Simulation summary

* TaCo (space group Cmcm): r2SCAN+rVV10 computed E_gap 0.0 eV
* GeO (space group P213): r2SCAN meta-GGA computed E_gap 3.0 eV
* Sr2TlInBr5Cl (space group P1): DD-RSH-CAM computed E_gap 5.5 eV
* In2AlP2Sb (space group P3m1): HSE06 hybrid DFT (remark: doubtful) computed E_gap 0.2 eV
* half-Heusler TiPtGe (space group F-43m): QSGW computed E_gap 1.5 eV
* MnZnS2 (space group P-4m2), cell parameters taken from MnZnSe2: HSE06 hybrid DFT computed E_gap 3.0 eV
* alpha-PbO2-type SnO2 (space group Pbcn): rev-vdW-DF2 computed E_gap 0.8 eV; vs measured: SnO2 (Pbcn): band gap 3.74 eV (film, optical transmission)
* Cu3AsSe3S (space group R3m), at 4 gigapascals: HSE12s computed E_gap 0.0 eV
* Sn2STe (space group R-3m), on the lattice of Pb2STe: HSE06 hybrid DFT computed E_gap 0.2 eV
* NaCdIrH6 (space group F-43m): r2SCAN meta-GGA computed E_gap 4.0 eV
* Hg2SnSiP4 (space group I-4): HISS computed E_gap 1.5 eV
* LiMgGaO3 (space group Imm2): HSE06 hybrid DFT computed E_gap 5.3 eV
* TiW2O8 (space group P-3m1), cell parameters taken from HfW2O8: N12 computed E_gap 2.3 eV
* BaSrSi (space group F-43m): HSE06 hybrid DFT computed E_gap 0.6 eV
* LaAuS2 (space group P2_1/m), uniaxially strained by +3.6% along [100], zero transverse strain: HSEsol computed E_gap 2.3 eV
* Cs4Br3I (space group Cmmm): DD-PBE0 computed E_gap 6.8 eV
* SrScZn4 (space group Pmmm), cell parameters taken from CaScZn4: HSE06 hybrid DFT computed E_gap 0.0 eV
* GeSi2 (space group I-4m2), uniaxially strained by +1.2% along [001]: GFN1-xTB (tight binding) computed E_gap 0.3 eV
* BaCa8As6 (space group R-3): HSE06 hybrid DFT computed E_gap 2.0 eV
* CsO (space group Cmce), uniaxially strained by +2.25% along [010], zero transverse strain: DD-r2SCANH+SOC computed E_gap 4.8 eV
* BaCa3Ag2 (space group P4mm): GGA-PBEsol computed E_gap 0.0 eV
* PoTeSe4 (space group C2): DD-RSH-CAM computed E_gap 0.9 eV
* Nb4Mo (space group I4/m), +1% biaxial (001) strain at constant perpendicular cell length: HSE06 hybrid DFT computed E_gap 0.0 eV
* LuInGa2N4 (space group P3m1), cell parameters taken from ScInGa2N4: DD-PBE0 computed E_gap 2.1 eV